Compound & Space group & System & Method & Calculated E$_g$ (direct) [eV] & experiment \\
\hline
LaSiGeTaO$_8$ & No. 119 & (100) surface plane, 6.9 Å film & DFT (PBEsol) & 3.087 & - \\
GaAl4As3Sb2 & R3m & (11-20) surface, 8.3 Å film & DFT (PBEsol) & 1.131 & - \\
InGaAsSb & No. 25 & (100) surface plane, 10.9 Å film & HSEsol & 1.017 & - \\
Bi2Te3 & R-3m & sheet, 1 layer & r2SCAN+D3(BJ) & 1.498 & bulk Bi2Te3 (R-3m): smallest direct gap 0.18 eV \\
WMoTe$_4$ & No. 59 & nanosheet, 2 layers & DFT (LDA) & 1.002 & - \\
Ba3Zn2As4 & C2/m & (010) surface, 9.0 Å film & hybrid DFT (HSE06) & 0.753 & - \\
Mo2S3Se & Pm & - & rev-vdW-DF2 & 1.467 & - \\
B3 MgSe & - & (110) surface plane, 10.5 Å film & HSE06@PBE & 3.671 & bulk MgSe (zinc blende, F-43m): band gap 4.05 eV (300 K) \\
PbSn$_4$Se$_5$ & No. 139 & (100) surface plane, 8.6 Å film & DFT (r2SCAN) & 1.055 & - \\
AlBN$_2$ & No. 160 & (11$\bar{2}$0) surface plane, 8.6 Å film & DFT (PBEsol) & 2.586 & - \\
MgZnO$_2$ & - & (110) slab, about 8 Å thick ({100} on the underlying cubic axes), with Sn for the outermost Zn & GLLB-SC & 4.746 & - \\
HfO$_2$ & No. 29 & (100) surface plane, 13.2 Å film & HSE06@PBE & 5.949 & bulk HfO2 (monoclinic, P21/c): smallest direct gap 5.61 eV (powder, 300 K, diffuse reflectance) \\